Simulation summary

When WZrS4 [P-6m2] is calculated with GFN1-xTB (tight binding) (remark: doubtful: it relaxed to a cell whose proportions differ from the given one's by over 8%), the bulk modulus B is 58 GPa.
When Hg6SSe5 [R3] is calculated with DFT (PBEsol), the bulk modulus B is 52 GPa.
When sulvanite-type Cu3NbS4 is calculated with MACE-MPA-0 (machine-learned potential), the bulk modulus B is 40 GPa.
We ran PET-MAD-S 1.6 (machine-learned potential) on TlGeI3 [Cmcm] and found that its bulk modulus B is 19 GPa.
We ran DFT (PBEsol) on SiGe [P3m1] and found that its bulk modulus B is 82 GPa.
We ran MEAM (force field) on Ni3Al4 [Cm] (remark: doubtful: it relaxed to a cell whose proportions differ from the given one's by over 8%) and found that its bulk modulus B is 120 GPa.
When IrPdNi2Ge4 [Pm] is calculated with SevenNet-0 (machine-learned potential), the bulk modulus B is 137 GPa.
When TiW2MoSi8 [Cmmm] is calculated with PET-OMat-S (machine-learned potential), the bulk modulus B is 192 GPa.
When AlBNP [P-6m2] is calculated with DFT (LDA), the bulk modulus B is 85 GPa.
When TiWGe2Si2 [Amm2] is calculated with PET-OMat-S (machine-learned potential), the bulk modulus B is 148 GPa.
We ran r2SCAN+SOC on vacancy-ordered double perovskite Cs2SnBr6 and found that its bulk modulus B is 11 GPa. Experiment gives Cs2SnBr6 (Fm-3m) a bulk modulus of 11 GPa (powder, synchrotron X-ray diffraction to 20 GPa).
We ran PET-OMat-S (machine-learned potential) on Ti2TaMoCo8 [P3m1] and found that its bulk modulus B is 185 GPa.
When WMnCo2P2 [Pmn2_1] is calculated with MACE-MPA-0 (machine-learned potential), the bulk modulus B is 171 GPa.
When Zr3PtSi4 [Pm] is calculated with SevenNet-0 (machine-learned potential), the bulk modulus B is 123 GPa.
We ran PET-OMAD-S (machine-learned potential) on Al2NAs [P3m1] and found that its bulk modulus B is 99 GPa.
We ran DFT (PBE) on Mg4SnN4 [P-43m] and found that its bulk modulus B is 99 GPa.
When In2AsSb [P-4m2] is calculated with DFT (PBEsol), the bulk modulus B is 48 GPa.
We ran SevenNet-l3i5 (machine-learned potential) on YSc2N3 [P-3m1] and found that its bulk modulus B is 176 GPa.
We ran MACE-MPA-0 (machine-learned potential) on In2AlN3 [I-4m2] and found that its bulk modulus B is 137 GPa.
We ran PET-OMat-S (machine-learned potential) on MoTiN2 [P4/mmm] and found that its bulk modulus B is 280 GPa.
We ran MACE-MPA-0 (machine-learned potential) on Ga2Al3N4As [Imm2] and found that its bulk modulus B is 139 GPa.
We ran SevenNet-0 (machine-learned potential) on Ta2Co12P7 [P-6] and found that its bulk modulus B is 216 GPa.
When YCd4PO4 [P4/mmm] is calculated with DFT (PBE), the bulk modulus B is 87 GPa.
We ran SevenNet-l3i5 (machine-learned potential) on Lu2C2O7 [C2/m] (remark: doubtful: the cell is unstable against strain in DFT) and found that its bulk modulus B is 187 GPa.